We ran GGA-PBE on TaTiSi<sub>2</sub> (space group R-3m) ((0001) biaxial strain, ε<sub>∥</sub> = -3%, ε<sub>⊥</sub> = 0) and found that its theoretical band gap E<sub>g</sub> is 0.00 eV.
When ScAlIn<sub>2</sub>O<sub>6</sub> (space group R3) is calculated with B3LYP, the theoretical band gap E<sub>g</sub> is 4.56 eV.
When IrNi<sub>3</sub>Sn<sub>4</sub> (space group R3m) is calculated with r²SCAN, the DOS within ~0.2 eV of E<sub>F</sub> is 0.427 states/eV per atom.
When ScInN<sub>2</sub> (space group R-3m) ([0001] axis strained uniaxially by -0.8%) is calculated with GGA-PBEsol, the average Poisson strain is 0.168 %.
We ran r²SCAN on CeIr5 (space group P6/mmm) (at 5 GPa) and found that its cell volume per atom is 17.0 Å³/atom. Experiment gives CeIr5 (P6/mmm) at ambient pressure a volume of 17.43 Å³/atom (diffraction).
We ran PET-OMat-S (machine-learned potential) on In3GaO6 (space group R3) (-3% biaxial strain in the (0001) plane) and found that its E<sub>strained</sub> − E<sub>unstrained</sub> is 22.81 meV atom⁻¹ and its average in-plane normal stress (+ tensile, − compressive) is -9.960 GPa.
We ran GGA-PBEsol on AlSb (space group F-43m) (+3% uniaxial strain along [001], other dimensions held) and found that its softest optical mode frequency at q = 0 (negative if unstable) is 299.9 cm^-1.
We ran MACE-MPA-0 (machine-learned potential) on cubic perovskite strontium hafnate and found that its speed of sound (longitudinal, polycrystalline) is 6.344 km s⁻¹, its shear sound speed (polycrystalline) is 3.669 km s⁻¹ and its Debye temperature (elastic) is 500.8 K. In experiments on SrHfO3 (orthorhombic perovskite, Pnma), the longitudinal speed of sound is 6118 m/s, or 6.118 km/s (ceramic, 298 K, 91% dense, ultrasonic pulse-echo), the transverse speed of sound is 3531 m/s (ceramic, 298 K, 91% dense, ultrasonic pulse-echo) and the Debye temperature is 490 K (ceramic, from elastic constants, 91% dense, ultrasonic pulse-echo).
When Mo2S3Te (space group P3m1) is calculated with PBE+D3(BJ), the cell parameter a is 3.232 angstrom, the lattice constant c is 12.47 angstrom, the ρ is 6.120 g/cm3 and the average nearest-neighbor distance is 2.459 angstrom.
We ran GGA-PBEsol on FeGa<sub>2</sub> (space group P4/mmm) and found that its net magnetization is 0.59 μB per atom.
When MgZnS<sub>2</sub> (space group Cm) is calculated with GGA-PBEsol, the cell volume per atom is 20.8 Å³/atom.
We ran LDA on YAu<sub>4</sub>Al<sub>8</sub> (space group I4/mmm) (in the unit cell of YCu<sub>4</sub>Al<sub>8</sub>) and found that its DOS within ~0.4 eV of E<sub>F</sub> is 0.264 states/eV per atom.
We ran LAK on TiSiO4 (space group C2) and found that its hole effective mass m<sub>h</sub>* harmonically averaged over directions is 1.605 m₀.
When LiMnOF<sub>2</sub> (space group C2/c) is calculated with PBE+U, the formation energy per atom is -2.69 eV atom⁻¹.
When AgIn (space group C2/m) is calculated with r²SCAN, the cell parameter a is 5.112 angstrom, the lattice constant b is 3.561 angstrom, the lattice constant c is 4.920 angstrom, the ρ is 8.808 g/cm3, the average nearest-neighbor distance is 2.864 angstrom and the angle β between the conventional lattice vectors a and c is 110.4 deg.
When KCa<sub>4</sub>AsO<sub>3</sub> (space group P-6m2) is calculated with r²SCAN, the cell parameter a is 7.402 angstrom, the lattice constant c is 4.548 angstrom, the ρ is 2.480 g/cm3 and the average nearest-neighbor distance is 2.376 angstrom.